Calculated properties

Calculations on Al3AsTe3 (space group Cm) with r2SCAN+rVV10 yield a volume of 28.7 Å³ per atom.

With DFT (r2SCAN), we obtain for scheelite-type KTcO4 a volume of 16.8 Å³ per atom. In the lab, it shows a volume of 16.99 Å³/atom (diffraction).

Calculations on SiTe (space group Cmc21) with r2SCAN+rVV10 yield a volume of 28.7 Å³ per atom.

With r2SCAN+rVV10, we obtain for TlSe-type TlInTe2 a volume of 32.8 Å³ per atom. In experiments on it, the volume is 32.38 Å³/atom (diffraction).

Calculations on Li2Ti4O9 (space group P-3c1) with hybrid DFT (HSE06) yield a volume of 10.0 Å³ per atom.

With DFT (r2SCAN), we obtain for FeV15Si8O56 (space group R3) a volume of 13.4 Å³ per atom.

Calculations on Am2CoAl4Ge2 (space group I4/mmm) with DFT (r2SCAN) yield a volume of 19.0 Å³ per atom.

Calculations on W54C (space group P4/mmm) (ISPIN = 1) with DFT (r2SCAN) yield a volume of 15.8 Å³ per atom.

Calculations on CuMg7(O2)8 (space group P-1) with DFT (r2SCAN) yield a volume of 9.4 Å³ per atom.

With DFT (r2SCAN), we obtain for TiIrGe (space group Ima2) a volume of 15.1 Å³ per atom.

With DFT (PBEsol), we obtain for CaMgSb (space group P4/nmm) a volume of 26.3 Å³ per atom.

Calculations on EuZn5 (space group P6/mmm) with r2SCAN+rVV10 yield a volume of 17.2 Å³ per atom. Experimentally, EuZn5 (P6/mmm) has a volume of 18.42 Å³/atom (diffraction).

Calculations on ordered ZnIn0.0625Al0.9375ON (space group Cm) (ISPIN = 1) with r2SCANh yield a volume of 11.1 Å³ per atom.

With DFT (r2SCAN), we obtain for Li2LaCu9 (space group R-3m) a volume of 14.5 Å³ per atom.

With r2SCAN+rVV10, we obtain for Sr3Sn2Se7 (space group P21/c) a volume of 29.6 Å³ per atom.

With r2SCAN+rVV10, we obtain for ZrBi2 (space group Pnnm) a volume of 26.9 Å³ per atom.